Ba1 K3 Nb4 O12 (space group Im-3m, No. 229) / r2SCAN+rVV10 / theoretical band gap 0.00 eV
A15 Mo3Ir(2 1 1) surface / DFT-r2SCAN / surface energy 2.96 J/m^2
As1 Se1 Si1 (space group Pnna, No. 52) / HSE06+D3 / atomic volume 23.0 Å3/atom
Ca2 Hf1 O4(1 1 1) surface (space group Pbam, No. 55) / DFT-r2SCAN / surface energy 1.20 J/m^2
Sr3Al3N5 (space group P-1) / DFT-r2SCAN / theoretical band gap 2.70 eV
Os1 V1 (space group Pm-3m, No. 221) / DFT-r2SCAN / atomic volume 13.6 Å3/atom
Ge2 Mn1 Pd7(1 0 0) surface (space group I4/mmm, No. 139) / DFT-r2SCAN / electron work function 4.63 eV
Pd3 Te1(2 3 1) surface (space group I-4, No. 82) / r2SCAN+rVV10 / surface energy 1.08 J/m^2
Be1 O4 Zn3 (space group I-42m, No. 121), temperature: 300 / DFT-HSE06 / lattice thermal conductivity along the c axis at 300 K (BTE, HSE06) 23.63 W m-1 K-1
Sn2 Zr1 (space group Fddd, No. 70) / the bands' velocities (r2SCAN, with PBEsol's spin-orbit correction) / ħω_p (r2SCAN, incl. any SOC correction) 4.62 eV
Ca3 O4 Sr1 (space group Cmmm, No. 65) / DFT-PBEsol / magnetization M 0.00 Bohr magnetons per atom
CdTa2N3 (space group P63/mcm) / DFT-r2SCAN / ρ_calc 12.70 g cm⁻³ / E_compound − E_competing phases 383 meV per atom / cohesive energy (E_coh) 5.92 eV atom⁻¹ / density of states at the Fermi level 0.02 per eV per atom
Ag2O3 (space group Fdd2), (311) surface / DFT-r2SCAN (remark: may be polar) / surface energy 0.95 J/m^2
Ir1 Sc1 Si1 (space group Pnma, No. 62) / r2SCAN+rVV10 / formation energy per atom -1.23 eV atom⁻¹
B4 Nb1 V1 (space group P6/mmm, No. 191) / DFT-r2SCAN / ρ_calc 6.09 g cm⁻³ / E_compound − E_competing phases 15 meV per atom / cohesive energy (E_coh) 6.73 eV atom⁻¹ / density of states at the Fermi level 0.37 per eV per atom
In2 Mg2 Se5 (space group P-3m1, No. 164) / r2SCAN+rVV10 / phonon mean-free-path at a normalised accumulated thermal conductivity of 0.5 at 300 K (Peierls–Boltzmann equation, r²SCAN) 31.2 nm / τ_4ph⁻¹/τ_tot⁻¹ for heat-carrying modes (r2SCAN-BTE, T = 300 K) 13.6 %
Al1 Cu2 In1 S4 (space group I-4, No. 82) / r2SCANh (remark: without LO-TO splitting) / highest Γ-point phonon frequency 431 cm^-1
SiPN3 (space group P21) / DFT-HSE06 / aa component of the lattice thermal conductivity tensor at 300 K (phonon Boltzmann equation, DFT-HSE06) 107.74 W m-1 K-1 / lattice thermal conductivity along the b axis at 300 K from the Boltzmann transport equation with HSE06 119.11 W m-1 K-1 / lattice thermal conductivity along the c axis at 300 K (BTE, HSE06) 112.21 W m-1 K-1 / mean free path above which phonons carry half of the heat at 300 K (Boltzmann transport, HSE06) 292.8 nm / mean phonon thermal conductivity κ_ph at 300 K for isotopically pure material (Boltzmann transport, HSE06) 112.96 W m-1 K-1 / proportion of heat-carrying phonon scattering due to 4-phonon interactions at 300 K (Peierls-Boltzmann equation, HSE06 hybrid functional) 4.4 %
chalcopyrite AgGaTe2 / r2SCAN+rVV10 / bulk modulus B_0 49 GPa [experiment: bulk modulus 41.21 GPa (powder)]
LiLa2NbO6 (space group P21/c), no spin / r2SCAN+U / ρ_calc 6.10 g cm⁻³
SrNi2Sb2 (space group I4/mmm), (001) surface, no spin / DFT-r2SCAN / surface energy 0.72 J/m^2
chalcopyrite CuBSe2, temperature: 300, mass of: B, mass: 1.0 / Boltzmann equation in r2SCAN, with B's mass set to 1 / share of κ_lat due to interband phonon tunnelling at 300 K (r2SCAN, Boltzmann equation, mass substitution on one element) 2.15 % / r2SCAN BTE 4ph share of heat-carrying phonon scattering at T = 300 K with mass substitution on one element 6.8 % / κ-weighted median phonon MFP at 300 K with mass substitution on one element (Boltzmann transport, r2SCAN meta-GGA) 118.2 nm / BTE-calculated LTC along the a axis at 300 K using r2SCAN with one element assigned a different mass 7.22 W m-1 K-1 / κ_L along b at 300 K (r2SCAN, phonon BTE, modified mass for one element) 7.22 W m-1 K-1 / phonon thermal conductivity in the c direction at 300 K from the BTE with r2SCAN force constants and one element assigned a different mass 8.50 W m-1 K-1
Ba1 Cu2 O2 (space group I41/amd, No. 141) / PBE0 / atomic volume 16.6 Å3/atom [experiment: volume 16.48 Å³/atom (diffraction)]
Zn2SiS4 (space group I-42m) / r2SCANh / ion-clamped dielectric constant 4.92 / min ω_opt(Γ) 103 cm^-1 / maximum zone-center phonon frequency with LO-TO splitting 567 cm^-1
MnRh4Zn3 (space group Pmmm) / DFT-r2SCAN / ρ_calc 10.27 g cm⁻³ / E_compound − E_competing phases 7 meV per atom / cohesive energy (E_coh) 4.12 eV atom⁻¹ / density of states at the Fermi level 0.55 per eV per atom
Ga3 N3 O1 Zn1 (space group P1, No. 1) / DFT-r2SCAN / formation energy per atom -0.87 eV atom⁻¹
Bi1 Ca1 La1 O6 Sr1 (space group Pc, No. 7) / r2SCANh / formation energy per atom -2.64 eV atom⁻¹
Cr1 Li3 O8 V4 (space group C2/m, No. 12) / r2SCAN+U (remark: the magnetic order is undecided) / largest site-resolved magnetic moment 2.41 Bohr magnetons / saturation magnetization 0.00 T
Y2CSe (space group P63/mmc), temperature: 300 / DFT-r2SCAN / phonon thermal conductivity κ_ph in the direction where it is highest, from the Boltzmann equation with r2SCAN at 300 K 8.66 W m-1 K-1 / average lattice thermal conductivity κ_L at 300 K without isotope scattering (Boltzmann transport equation, r2SCAN) 8.78 W m-1 K-1 / τ_4ph⁻¹/τ_tot⁻¹ for heat-carrying modes (r2SCAN-BTE, T = 300 K) 7.3 % / phonon mean-free-path at a normalised accumulated thermal conductivity of 0.5 at 300 K (Peierls–Boltzmann equation, r²SCAN) 21.6 nm / lattice thermal conductivity along the a axis at 300 K from the Boltzmann transport equation with r2SCAN 8.66 W m-1 K-1 / lattice thermal conductivity along the b axis at 300 K (BTE, r2SCAN) 8.66 W m-1 K-1
Au3 Zr1 (space group Pmmn, No. 59) / DFT-r2SCAN / spin polarization of the current (negative for minority spin) 0.00 % / smallest principal plasma frequency 3.61 eV / largest principal plasma frequency 5.27 eV / ρλ product 14.2 10⁻¹⁶ Ω m² / ρλ along the best axis 9.6 10⁻¹⁶ Ω m² / worst-axis ρλ product 20.3 10⁻¹⁶ Ω m²
Y5Zn2Sb (space group I4/mcm), start: r²SCAN / G₀W₀@r2SCAN / quasiparticle residue Z_F at the Fermi surface in G₀W₀ starting from r2SCAN 0.67 / quasiparticle band narrowing at the Fermi energy (G₀W₀ on top of r²SCAN) 2 % / width of the occupied bands in r²SCAN-based single-shot GW 6.02 eV
Ge2 Pd3 (space group Cmcm, No. 63) / r2SCAN+rVV10, for the best-conducting or the mean polarisation (remark: above a zero of ε1 at 4.60 eV that is too damped to count) / lowest plasmon excitation energy (polarization-averaged or polarized along the best-conducting direction) 17.44 eV